Computed values

Formula, Space group, Theory, Result, expt.
tetragonal MgH2, -, PBEsol, c44 36.66 GPa; Γ-point frequency of the computational cell's topmost phonon branch 1485 cm-1; νH 0.240; longitudinal sound speed in the polycrystalline material 8.114 km s⁻¹; vt (polycrystal) 4.745 km s⁻¹; Debye temperature from elastic constants 727.0 K, -
L12 ScAl3, Pm-3m, PBEsol, c44 76.05 GPa; νH 0.183; longitudinal sound speed in the polycrystalline material 7.827 km s⁻¹; vt (polycrystal) 4.874 km s⁻¹; Debye temperature from elastic constants 624.1 K, Poisson's ratio 0.201
trigonal Bi2O2S, "P-3m1, #164", PET-OMAD-S (machine-learned potential), c44 57.41 GPa; νH 0.324; longitudinal sound speed in the polycrystalline material 4.214 km s⁻¹; vt (polycrystal) 2.153 km s⁻¹; Debye temperature from elastic constants 273.3 K, -
Ge5C, I-4m2, PET-OMAD-S (machine-learned potential), c44 55.28 GPa; νH 0.273; empirically estimated Vickers hardness 7.032 GPa; longitudinal sound speed in the polycrystalline material 5.183 km s⁻¹; vt (polycrystal) 2.895 km s⁻¹; Debye temperature from elastic constants 361.6 K, -
hexagonal InCu2Sb, "P-6m2, #187", PET-OMat-S (machine-learned potential), c44 41.08 GPa; νH 0.334; longitudinal sound speed in the polycrystalline material 3.926 km s⁻¹; vt (polycrystal) 1.959 km s⁻¹; Debye temperature from elastic constants 244.7 K, -
tetragonal BaZn2P2, "I4/mmm, #139", PET-OMAD-S (machine-learned potential), c44 28.95 GPa; νH 0.257; longitudinal sound speed in the polycrystalline material 4.411 km s⁻¹; vt (polycrystal) 2.521 km s⁻¹; Debye temperature from elastic constants 304.7 K, -
fcc Ca, -, r²SCAN, c44 16.73 GPa; Drude plasma energy ħω_p averaged over directions 4.612 eV; ⟨ρλ⟩ (orientational average) 12.80 10⁻¹⁶ Ω m²; νH 0.286; longitudinal sound speed in the polycrystalline material 4.404 km s⁻¹; vt (polycrystal) 2.409 km s⁻¹, "C44 16.3 GPa (inelastic neutron scattering), Poisson's ratio 0.31 (fcc, polycrystal), longitudinal speed of sound 4180 m/s, or 4.18 km/s (fcc (A1), 348 K), transverse speed of sound 2210 m/s (α (Cu type, fcc))"
tetragonal RuPdSi2, "P4/mmm, #123", PET-OMat-S (machine-learned potential), c44 24.80 GPa; νH 0.401; longitudinal sound speed in the polycrystalline material 5.417 km s⁻¹; vt (polycrystal) 2.198 km s⁻¹; Debye temperature from elastic constants 311.3 K, -